DFT results

compound; space group; case; method; remark; result; measured
Ga2Al2SnO8; C2/m; +1% biaxial strain in the (001) plane; GGA-PBEsol; -; V/N 11 Å^3/atom; -
Pt3CoGe4; Pm; (001) plane strained biaxially by +2.25%; GGA-PBE; -; V/N 16 Å^3/atom; -
MoW3O12; P4; -3% strain along the [001] axis, no transverse cell relaxation; SevenNet-l3i5 (machine-learned potential); -; "total energy per atom referenced to zero strain 9.851 meV per atom; applied uniaxial stress (σ > 0 for tension) -8.530 GPa"; -
Au4Cd; R-3m; -; PET-MAD-S 1.6 (machine-learned potential); -; frequency of the lowest Γ-point optical mode (negative values denote imaginary frequencies) 30.69 cm-1; -
GaInO3; Pm-3m; -; GGA-PBE; -; V/N 11 Å^3/atom; GaInO3 (P63/mmc): volume 11.42 Å³/atom (diffraction)
ZnHgCdS3; P3m1; (0001) plane strained biaxially by +2%; GW (G0W0@PBE); -; calculated band-gap energy 0.9 eV; -
NiIr5Ge3Si3; Imm2; -; SevenNet-l3i5 (machine-learned potential); -; V/N 15 Å^3/atom; -
Co8Mo3Ti; P-4m2; +2% (001) biaxial strain, out-of-plane dimension fixed; GGA-PBEsol; -; "mean nearest-neighbour distance 2.442 Å; minimum first-shell distance around Co 2.324 Å; longest center-to-vertex distance in the Co coordination polyhedron 2.362 Å"; -
Al3FeLi4O8; R-3m; -; PBE+U; -; E_f -2.8 eV per atom; -
ferroelectric TaLiO3; R3c; -; PET-OMat-S (machine-learned potential); -; "elastic stiffness constant C44 89.08 GPa; Poisson's ratio from the Hill-averaged bulk and shear moduli 0.218; polycrystalline longitudinal elastic wave velocity vl 5.718 km/s; isotropic aggregate VS 3.432 km/s; Debye temperature from elastic constants 510.9 K"; C44 96 GPa, Poisson's ratio 0.207 (trigonal, 298 K, Hill average of measured adiabatic single-crystal elastic constants), longitudinal speed of sound 6.2 km/s (single crystal), transverse speed of sound 3.514 km/s (trigonal, 298 K, Hill average of single-crystal elastic constants), Debye temperature 452 K (diffraction, tantalum-rich crystal, X-ray Debye-Waller factor)
TlAlF4; I4/mcm; +0.75% biaxial strain in the (110) plane; PW91; doubtful; mh* (harmonic average over directions) 1.311 m₀; -
Hg4SSe3; Pm; -; SevenNet-0 (machine-learned potential); -; bulk modulus 43 GPa; -
Al2V4CO; P-3m1; -; SCAN; -; Fermi-level density of states 0.556 states/eV per atom; -
1T-SnSe2; P-3m1; -; r2SCAN+rVV10; without LO-TO splitting; ω_max(Γ) 254 cm-1; -
ScYLa2O6; Amm2; at a pressure of 5 GPa; GGA-PBEsol; -; me* 0.96 m₀; -
CSi7; P-43m; -; optB88-vdW; -; V/N 18 Å^3/atom; -
MoHf2CN2; P-3m1; -; TPSS; -; electronic density of states near the Fermi level (within about 0.2 eV) 0.381 states/eV per atom; -
Rb5PCl2; P4/mmm; -; GGA-PBEsol; -; V/N 55 Å^3/atom; -
Se; Pm-3m; (001) plane strained biaxially by +2.4%; PBE+SOC; doubtful; "average vF 13.64 10⁵ m/s; total energy per atom referenced to zero strain 11.71 meV per atom"; -
InGa2AlO6; R3; -; LDA; -; calculated band-gap energy 2.5 eV; -
A15 V3Ge; Pm-3n; -; GGA-PBE; -; V/N 14 Å^3/atom; volume 13.69 Å³/atom (diffraction)
orthorhombic tridymite (SiO2); C222_1; +2% strain along the [010] axis, no transverse cell relaxation; LDA; doubtful; mh* (harmonic average over directions) 2.362 m₀; -
AlGa2PAs2; Pm; +2% (001) biaxial strain, out-of-plane dimension fixed; HSE06@PBE; -; calculated band-gap energy 1.7 eV; -
Ti5TlS8; C2/m; (001) plane strained biaxially by -2.4%; optB88-vdW; -; electronic density of states near the Fermi level (within about 0.4 eV) 0.592 states/eV per atom; -